First-principles data

PBEsol run on BaHBrCl (space group Pm) (remark: doubtful) finished: electron effective mass m* = 0.58 m0
MVS run on TiVGe (space group P4/nmm), (001) surface, 21.0 Å film finished: magnetic moment = 0.17 μB/atom
r2SCAN run on (110)-oriented AlNbC surface (space group P4/nmm, #129), 6.6 Å film finished: average nearest-neighbour interatomic distance = 2.072 Å, separation of the film's two opposite outermost atomic planes = 4.652 Å, minimum nearest-neighbour distance = 2.011 Å
PBEsol run on Cs2AgGaCl6 (space group Fm-3m), (110) surface, 10.8 Å film finished: calculated electronic band gap = 1.53 eV
HSE06 run on β′-Mg9Si5, Cd at the Mg position (CdMg) (4-fold site), 1 in 18 finished: average DOS within approximately ±0.4 eV of the Fermi level = 0.046 states/eV per atom
PET-OMat-S+D3(BJ) (machine-learned potential) run on Bi4Sn4RbCs3 (space group Cm, #8) finished: shear sound speed (polycrystalline) = 1.230 km s⁻¹, Debye characteristic temperature from elastic data = 117.5 K
optPBE-vdW run on PdLaMg2 (space group Cmcm, #63) finished: average DOS within approximately ±0.4 eV of the Fermi level = 0.605 states/eV per atom
SOGGA run on Sn2SSeTe2 (space group C2/m, #12), neutral S on the Sn site (SSn) (next to 2 Se and 4 Te), 36-atom cell, from the pure elements (remark: doubtful: it includes the strain energy of another functional's geometry) finished: E_form = 1.55 eV
r2SCAN run on ferroelectric TaLiO3 (space group R3c, #161), Te at the Ta position (TeTa), 12.5% Te finished: calculated largest energy gap near the Fermi level = 2.210 eV, calculated electronic gap between occupied and empty levels = 0.000 eV [lab value: undoped TaLiO3 (R3c): band gap 4.53 eV (powder, diffuse reflectance)]
PBEsol run on Ca3N2 (space group P-3m1), (10-11) surface, 8.9 Å film finished: conduction band minimum below the vacuum level = 1.56 eV
HSE06 run on ZnHg3Cd2Se6 (space group P3m1, #156), Br at the Se position (BrSe) (next to 1 Cd and 3 Hg), 1 in 24 finished: calculated largest energy gap near the Fermi level = 0.399 eV, calculated electronic gap between occupied and empty levels = 0.000 eV
HSE06 run on PtZr2Si2Ge, (100) thin film, about 8 Å thick (on the ordered crystal's own axes), with Sn for the outermost Ge finished: calculated electronic band gap = 0.00 eV
SCAN run on Ga2SbS4 (space group I4/m, #87) (remark: doubtful: it includes the strain energy of another functional's geometry) finished: formation energy per atom = -0.50 eV/atom
BEEF-vdW run on Sc2Pd2Ag (space group P4/mbm), neutral Sc vacancy, 30-atom cell finished: average DOS within approximately ±0.4 eV of the Fermi level = 0.614 states/eV per atom
optB88-vdW run on K2SnBr4 (space group C2/m), (100) surface, 6.2 Å film finished: conduction band minimum below the vacuum level = 2.25 eV
r2SCAN run on (001)-oriented FeSb2 surface (space group Pnnm, #58), 4.7 Å film finished: magnetic moment = 0.65 μB/atom